DFT results

Crystal & Space group & System & Functional & Remark & Result & expt. \\
\hline
GaAlP2 & Cm & - & PBEsol & - & mean distance from the P site to its 4 nearest neighbours 2.362 Å & - \\
cubic CsPbBr3 & Pm-3m & +2% uniaxial strain along [110] & PBE & - & volume 44 Å³/atom & unstrained CsPbBr3 (Pm-3m): volume 40.45 Å³/atom (diffraction) \\
ordered SnS$_{0.5}$Se$_{0.5}$ & Pmn2$_1$ & under 6 GPa & rVV10 & - & calculated smallest direct gap 0.621 eV & - \\
NbTaLiNaO$_6$ & R3 & - & LDA & - & mean electron mass 1.06 m_e & - \\
Cu3Au-type Ir$_3$Nb & - & lattice parameters set to ZrIr$_3$ values & MACE-MPA-0 (machine-learned potential) & - & longitudinal speed of sound in a polycrystal 5.404 km/s; transverse speed of sound in a polycrystal 3.163 km/s; elastic Debye temperature 415.4 K & - \\
magnesium oxide (MgO) & Fm$\bar{3}$m & +2.4% biaxial strain in (111), no Poisson relaxation & PBE & without LO-TO splitting & top optical phonon 328 cm-1 & unstrained MgO (rocksalt, Fm-3m): highest zone-centre phonon 401 cm⁻¹ (powder, IR absorption) \\
barium strontium tantalum oxide (Ba$_3$SrTa$_2$O$_9$) & P$\bar{3}$m1 & - & SevenNet-0 (machine-learned potential) & - & energy of formation -3.0 eV/atom & - \\
ordered Hf$_{0.75}$Zr$_{0.25}$O$_2$ & P$\bar{4}$m2 & - & SevenNet-0 (machine-learned potential) & - & volume 11 Å³/atom & - \\
CrRbGeO$_4$ & P6$_3$ & - & r²SCAN & - & largest spin moment on one atom 2.750 μB & - \\
stishovite (SiO2) & P42/mnm & - & PBEsol & - & calculated band gap 5.0 eV & optical gap 8.75 eV (single crystal, 290 K, optical absorption threshold) \\
Ni2GeSi & P21/m & +1.6% biaxial strain in the (100) plane & RPBE & - & calculated band gap 0.0 eV & - \\
vanadium tin selenide (VSnSe$_4$) & - & ultrathin sheet, biaxial in-plane strain ε = +1.5% & optB86b-vdW & - & work function 5.7 eV & - \\
lead tin phosphide (PbSnP$_2$) & R3m & - & PET-MAD-S 1.6+D3(BJ) (machine-learned potential) & - & energy of formation 0.0 eV/atom & - \\
yttrium indium scandium oxide (YInSc$_2$O$_6$) & R32 & - & WC & - & calculated smallest direct gap 2.191 eV & - \\
magnesium silicon arsenide (MgSiAs$_2$) & R$\bar{3}$m & - & PW91 & doubtful: it includes the strain energy of another functional's geometry & energy of formation -0.1 eV/atom & - \\
Zr$_2$Lu$_2$O$_7$ pyrochlore & - & - & PBEsol & - & mean electron mass 0.55 m_e & - \\
LaNbO4 & I41/a & at 3 GPa & PBE & - & volume 14 Å³/atom & LaNbO4 (C2/c) at ambient pressure: volume 13.85 Å³/atom (diffraction) \\
intermetallic PdAuSn$_6$Bi$_2$ & P2 & +1.2% biaxial strain parallel to (100) & PBEsol & - & lattice constant a 6.526 Å; lattice constant b 6.637 Å; lattice constant c 6.765 Å; density 9.329 g/cm³; mean distance to the nearest neighbour 2.832 Å; shortest distance from Pd to its first shell of neighbours 2.778 Å & - \\
ZrSeTe & - & ultrathin sheet, biaxial in-plane strain ε = -1.5% & PBEsol & doubtful & work function 4.9 eV & - \\
L12 Pd$_3$Fe & - & - & PBE & - & volume 15 Å³/atom & - \\
arsenic triiodide (AsI$_3$) & - & ultrathin sheet & PBE & - & mean distance to the nearest neighbour 2.894 Å; height between the outermost atoms 3.366 Å; lattice constant a 7.298 Å; mean distance from the As site to its 6 nearest neighbours 2.894 Å & - \\
strontium copper lead selenide (SrCu$_2$PbSe$_4$) & Ama2 & - & PBE & - & energy of formation -0.6 eV/atom & - \\
half-Heusler MnPdSb & F-43m & - & SevenNet-l3i5 (machine-learned potential) & without LO-TO splitting & top optical phonon 143 cm-1 & - \\
strontium lead titanium oxide (Sr$_2$PbTiO$_6$) & Amm2 & - & LDA & - & energy of formation -2.7 eV/atom & - \\